First-principles data

WTiPt2 in Cmmm / r²SCAN / atomic volume 15.2 Å³ per atom
monoclinic In<sub>5</sub>AlN<sub>6</sub> in Pm / HSE / atomic volume 14.6 Å³ per atom
triclinic C<sub>14</sub>H<sub>14</sub>N<sub>4</sub>O<sub>6</sub> in P-1, at 3 GPa / rVV10 / atomic volume 7.9 Å³ per atom [experimental value: C14H14N4O6 (P-1) at ambient pressure: volume 9.08 Å³/atom (100 K, diffraction)]
WPd5Te in P4/mmm / r²SCAN / atomic volume 17.4 Å³ per atom
tetragonal Nb<sub>8</sub>V in I4/mmm / r²SCAN / atomic volume 17.5 Å³ per atom
ferroelectric perovskite cadmium titanium oxide in Pna2<sub>1</sub> / r²SCAN+rVV10 / atomic volume 11.0 Å³ per atom [experimental value: volume 11.03 Å³/atom (diffraction)]
tetragonal Pb<sub>2</sub>CdS<sub>3</sub> in I4/mmm, +1.5% biaxial strain in the (110) plane / LDA / atomic volume 23.7 Å³ per atom
triclinic Cu<sub>2</sub>HPSe<sub>4</sub> in P1 / GGA-PBEsol / atomic volume 19.0 Å³ per atom
orthorhombic carbon dioxide in Cmce / rev-vdW-DF2 / atomic volume 14.2 Å³ per atom [experimental value: CO2 (Pa-3): volume 14.82 Å³/atom (150 K, diffraction)]
Li7VO6 in R3 / GGA-PBEsol / atomic volume 8.5 Å³ per atom
rhombohedral Mg<sub>2</sub>Hf<sub>7</sub>O<sub>16</sub> in R-3 / GGA-PBEsol / atomic volume 11.6 Å³ per atom
cubic PdIn in Pm-3m, +1.2% biaxial strain in the (110) plane / GGA-PBEsol / atomic volume 17.3 Å³ per atom
monoclinic TiPt<sub>2</sub>S<sub>2</sub>Se<sub>4</sub> in Cm / rev-vdW-DF2 / atomic volume 20.6 Å³ per atom
tetragonal magnesium indium selenide in P-42m / rev-vdW-DF2 / atomic volume 28.5 Å³ per atom
hexagonal SrPdO<sub>3</sub> in P6<sub>3</sub>/mmc / GGA-PBEsol / atomic volume 13.3 Å³ per atom
tetragonal YAg<sub>2</sub>Ga<sub>2</sub> in I4/mmm / LDA / atomic volume 18.8 Å³ per atom
triclinic C<sub>6</sub>H<sub>2</sub>B<sub>2</sub>Cl<sub>2</sub>O<sub>4</sub> in P-1, at 4 GPa / LDA / atomic volume 10.1 Å³ per atom [experimental value: C6H2B2Cl2O4 (P-1) at ambient pressure: volume 13.04 Å³/atom (100 K, diffraction)]
orthorhombic Nb<sub>2</sub>V<sub>3</sub>Ru<sub>3</sub> in Cmmm / r²SCAN / atomic volume 14.5 Å³ per atom
monoclinic Cu<sub>4</sub>CoSi<sub>2</sub>S<sub>7</sub> in C2 / r²SCAN (remark: not the ground state) / atomic volume 17.5 Å³ per atom
tetragonal CrCo<sub>4</sub>Ga<sub>3</sub> in P4/mmm / HSE (remark: doubtful) / atomic volume 12.6 Å³ per atom
triclinic C<sub>4</sub>H<sub>16</sub>B<sub>5</sub>NO<sub>11</sub> in P1, -0.75% biaxial strain in the (001) plane / r²SCAN+D3(BJ) (remark: doubtful: the cell isn't fully relaxed) / atomic volume 9.1 Å³ per atom [experimental value: unstrained C4H16B5NO11 (P1): volume 9.50 Å³/atom (120 K, diffraction)]
cubic NaSrPbNbO<sub>6</sub> in F-43m / BEEF-vdW / atomic volume 14.2 Å³ per atom
monoclinic ferric vanadate in C2/m / SevenNet-l3i5 (machine-learned potential) (remark: not the ground state) / atomic volume 12.3 Å³ per atom [experimental value: FeVO4 (Cmcm): volume 11.86 Å³/atom (diffraction)]
In3Al2B3P8 in P222, +1% biaxial strain in the (010) plane / MS-B86bl / atomic volume 19.0 Å³ per atom